V₃Mn (No. 123) was studied in mBEEF, where its average DOS within approximately ±0.2 eV of the Fermi level equals 0.785 states/eV per atom and its mean Fermi speed equals 4.669 10⁵ m/s.
Within WC, AgCd₂InS₄ (No. 121) is found to have a formation energy per atom of -0.55 eV atom⁻¹.
Within TPSS, ZrAuSn₂ (No. 123) is found to have an atomic volume of 21.1 A^3/atom.
Within MACE-MPA-0 (machine-learned potential), CdGa₂S₄ (No. 82) (lattice parameters set to CoGa₂S₄ values) (remark: without LO-TO splitting) is found to have a maximum zone-center phonon frequency (no LO-TO splitting) of 386 cm⁻¹. When unstrained CdGa2S4 (I-4) is measured, the highest zone-centre phonon is 367 cm⁻¹ (infrared reflectivity).
BaMgZrSe₄ (No. 125) was studied in hybrid DFT (HSE06), where its theoretical direct gap Eg,dir equals 3.346 eV.
Cu₃Al₂NiO₆ (No. 12) was studied in DFT-PBEsol (remark: doubtful: it relaxed to a cell whose proportions differ from the given one's by over 8%), where its formation energy per atom equals -1.65 eV atom⁻¹.
CsKS (No. 166) was studied in DFT (r2SCAN), where its atomic volume equals 39.6 A^3/atom.
Within hybrid DFT (HSE06), CrFePd₈Au₂ (No. 69) (remark: not the ground state) is found to have an atomic volume of 15.4 A^3/atom.
Mn₂CoSn (No. 216) ([111] axis strained by +2.4%, remaining dimensions unchanged) was studied in DFT-PBEsol (remark: doubtful), where its lowest optical-branch frequency at the BZ center (negative for an imaginary mode) equals 177.2 cm⁻¹.
Ga₂AlAs₃ (No. 36) was studied in DFT-PBEsol, where its longitudinal sound velocity vl (polycrystalline) equals 5.117 km/s, its transverse sound velocity vt of the polycrystalline aggregate equals 2.930 km/s and its ΘD (elastic) equals 342.2 K.
Al₄P₂AsSb (No. 25) (at p = 2 GPa) was studied in PBE0-1/3, where its theoretical direct gap Eg,dir equals 2.421 eV.
Within r2SCAN+SOC, Ti₂Nb₅ (No. 166) is found to have an average DOS within approximately ±0.2 eV of the Fermi level of 1.406 states/eV per atom.